Simulation summary

* CaMnO3 (calcium manganese oxide) in Cmcm: DFT (r2SCAN) maximum local magnetic moment 2.48 μ_B, volume magnetization μ_0M 0.00 T, E(lowest non-FM order) − E(FM) -7 meV per magnetic atom [measured: CaMnO3 (orthorhombic perovskite, Pnma): ordered moment = 2.75 μB (for Mn)]
* Li3MnO4 (lithium manganese oxide) in Pmn21: hybrid DFT (HSE06) maximum local magnetic moment 1.57 μ_B, volume magnetization μ_0M 0.00 T, E(lowest non-FM order) − E(FM) 0.0 meV per magnetic atom
* CuZrO3 (copper zirconium oxide) in Pnma: DFT (r2SCAN) maximum local magnetic moment 0.62 μ_B, volume magnetization μ_0M 0.00 T, E(lowest non-FM order) − E(FM) -44 meV per magnetic atom
* FeCrO3 (iron chromium oxide) in R-3: r²SCAN+U maximum local magnetic moment 4.00 μ_B, volume magnetization μ_0M 0.66 T, E(lowest non-FM order) − E(FM) -163 meV per magnetic atom
* SrCrF5 (strontium chromium fluoride) in P212121: r²SCAN+U (remark: the magnetic order is undecided) maximum local magnetic moment 2.37 μ_B, volume magnetization μ_0M 0.00 T, E(lowest non-FM order) − E(FM) -0.6 meV per magnetic atom
* Ni3SnO5 (nickel tin oxide) in P-1: r²SCAN+U+rVV10 maximum local magnetic moment 1.68 μ_B, volume magnetization μ_0M 0.00 T, E(lowest non-FM order) − E(FM) -91 meV per magnetic atom
* CuO in P42/m: DFT (r2SCAN) maximum local magnetic moment 0.62 μ_B, volume magnetization μ_0M 0.00 T [measured: CuO (monoclinic, C2/c): ordered moment = 0.6 μB (for Cu)]
* NaBaV2O5 in P4/mmm: DFT (r2SCAN) maximum local magnetic moment 1.11 μ_B, volume magnetization μ_0M 0.00 T, abs((N_↑ − N_↓)/(N_↑ + N_↓)) at E_F 0.00 %, E(lowest non-FM order) − E(FM) -38 meV per magnetic atom
* Bi2FeO5 in P1: r²SCAN+U+rVV10 (remark: the magnetic order is undecided) maximum local magnetic moment 3.87 μ_B, E(lowest non-FM order) − E(FM) -45 meV per magnetic atom
* CaNi5N4 in P4/mmm: DFT (r2SCAN) maximum local magnetic moment 0.35 μ_B, volume magnetization μ_0M 0.00 T, abs((N_↑ − N_↓)/(N_↑ + N_↓)) at E_F 0.00 %, E(lowest non-FM order) − E(FM) -5 meV per magnetic atom
* Sr3CoRuO6 (strontium cobalt ruthenium oxide) in C2/c: r²SCAN+U maximum local magnetic moment 2.60 μ_B, volume magnetization μ_0M 0.00 T, E(lowest non-FM order) − E(FM) -2 meV per magnetic atom
* LaTaReO6 (lanthanum tantalum rhenium oxide) in P-4n2: DFT (r2SCAN) maximum local magnetic moment 1.14 μ_B, volume magnetization μ_0M 0.00 T, E(lowest non-FM order) − E(FM) -224 meV per magnetic atom
* Cu3HgO4 (copper mercury oxide) in P-1: r²SCAN+U maximum local magnetic moment 0.63 μ_B, volume magnetization μ_0M 0.00 T, E(lowest non-FM order) − E(FM) -33 meV per magnetic atom
* Cr2Bi3 in Pm: r²SCAN+rVV10 maximum local magnetic moment 2.92 μ_B, volume magnetization μ_0M 0.00 T, abs((N_↑ − N_↓)/(N_↑ + N_↓)) at E_F 3 %
* CuFeHf2O6 (copper iron hafnium oxide) in P21/c: r²SCAN+U maximum local magnetic moment 3.68 μ_B, volume magnetization μ_0M 0.00 T, E(lowest non-FM order) − E(FM) -129 meV per magnetic atom
* SrNi6Al6TiO18 in R-3: hybrid DFT (HSE06) maximum local magnetic moment 1.66 μ_B, volume magnetization μ_0M 0.00 T, E(lowest non-FM order) − E(FM) -38.9 meV per magnetic atom
* Cu8GeSi3O16 in P-4m2: r²SCAN+U maximum local magnetic moment 0.72 μ_B, volume magnetization μ_0M 0.00 T, E(lowest non-FM order) − E(FM) -11 meV per magnetic atom
* Ni3HfO5 (nickel hafnium oxide) in P21/m: r²SCAN+U maximum local magnetic moment 1.67 μ_B, volume magnetization μ_0M 0.00 T, E(lowest non-FM order) − E(FM) -96 meV per magnetic atom
* Fe11CuAl22 in P4/mmm: DFT (r2SCAN) maximum local magnetic moment 1.05 μ_B, volume magnetization μ_0M 0.00 T, abs((N_↑ − N_↓)/(N_↑ + N_↓)) at E_F 0.00 %, E(lowest non-FM order) − E(FM) -18 meV per magnetic atom
* Sc3TiPd4Sb4 (scandium titanium palladium antimonide) in P-43m: DFT (r2SCAN) (remark: the magnetic order is undecided) maximum local magnetic moment 0.91 μ_B, volume magnetization μ_0M 0.04 T, abs((N_↑ − N_↓)/(N_↑ + N_↓)) at E_F 69 %, E(lowest non-FM order) − E(FM) 3 meV per magnetic atom
* Sc2FePt intermetallic in Fm-3m: DFT (r2SCAN) maximum local magnetic moment 1.93 μ_B, volume magnetization μ_0M 0.00 T, abs((N_↑ − N_↓)/(N_↑ + N_↓)) at E_F 0.00 %, E(lowest non-FM order) − E(FM) -50 meV per magnetic atom
* Cu3ZnSi4O12 in Pmn21: r²SCAN+U (remark: the magnetic order is undecided) maximum local magnetic moment 0.74 μ_B, volume magnetization μ_0M 0.05 T, E(lowest non-FM order) − E(FM) -1 meV per magnetic atom
* Li3MgNi3RuO8 in Cmm2: r²SCAN+U maximum local magnetic moment 1.65 μ_B, volume magnetization μ_0M 0.00 T, E(lowest non-FM order) − E(FM) -49.2 meV per magnetic atom
* NaV4O8 (sodium vanadium oxide) in I-4: r²SCAN+U maximum local magnetic moment 1.39 μ_B, volume magnetization μ_0M 0.41 T, E(lowest non-FM order) − E(FM) 5 meV per magnetic atom
* Zn4MnO5 (zinc manganese oxide) in R3m: r²SCAN+U maximum local magnetic moment 3.95 μ_B, volume magnetization μ_0M 0.00 T, E(lowest non-FM order) − E(FM) -134.5 meV per magnetic atom
* MnTa7Nb8S8 (manganese tantalum niobium sulfide) in P4mm: vdW-DF3-opt2 (remark: the magnetic order is undecided) maximum local magnetic moment 1.90 μ_B, volume magnetization μ_0M 0.05 T, abs((N_↑ − N_↓)/(N_↑ + N_↓)) at E_F 0.00 %, E(lowest non-FM order) − E(FM) -9 meV per magnetic atom
* IrWO6 (iridium tungsten oxide) in R-3: DFT (r2SCAN) maximum local magnetic moment 0.60 μ_B, volume magnetization μ_0M 0.00 T, abs((N_↑ − N_↓)/(N_↑ + N_↓)) at E_F 0.00 %, E(lowest non-FM order) − E(FM) -71.3 meV per magnetic atom
* L10 FePd: DFT (r2SCAN) maximum local magnetic moment 3.26 μ_B, volume magnetization μ_0M 1.49 T, abs((N_↑ − N_↓)/(N_↑ + N_↓)) at E_F 59 %, E(lowest non-FM order) − E(FM) 88 meV per magnetic atom [measured: ordered moment = 3.01 μB (for Fe, extrapolated from room temperature to 0 K, by neutron diffraction); FePd (L1_0, P4/mmm): saturation magnetisation = 1.382 T (298 K)]
* Nd3Co11B4 (neodymium cobalt boride) in P6/mmm: DFT (r2SCAN) (remark: 4f moments left out) maximum local magnetic moment 1.97 μ_B, volume magnetization μ_0M 0.52 T, abs((N_↑ − N_↓)/(N_↑ + N_↓)) at E_F 62 %, E(lowest non-FM order) − E(FM) 5 meV per magnetic atom [measured: ordered moment = 1.7 μB (for Nd, 2 K, 2e site, neutron diffraction), saturation moment per atom = 0.6778 μB (experimental value quoted from Kowalczyk and Jezierski)]
* LiNiPd2 in P4/mmm: DFT (r2SCAN) (remark: the magnetic order is undecided) maximum local magnetic moment 1.20 μ_B, volume magnetization μ_0M 0.32 T, abs((N_↑ − N_↓)/(N_↑ + N_↓)) at E_F 54 %
* rhombohedral Cr2S3 in R-3: DFT (r2SCAN) (remark: the magnetic order is undecided) maximum local magnetic moment 2.65 μ_B, volume magnetization μ_0M 0.00 T, E(lowest non-FM order) − E(FM) -21 meV per magnetic atom [measured: ordered moment = 1.36 μB (β, for Cr, 4.2 K, Cr II site)]
* Mn5PtAs2 in P4/nmm: r²SCAN+rVV10 maximum local magnetic moment 4.00 μ_B, volume magnetization μ_0M 0.07 T, abs((N_↑ − N_↓)/(N_↑ + N_↓)) at E_F 5 %, E(lowest non-FM order) − E(FM) -169 meV per magnetic atom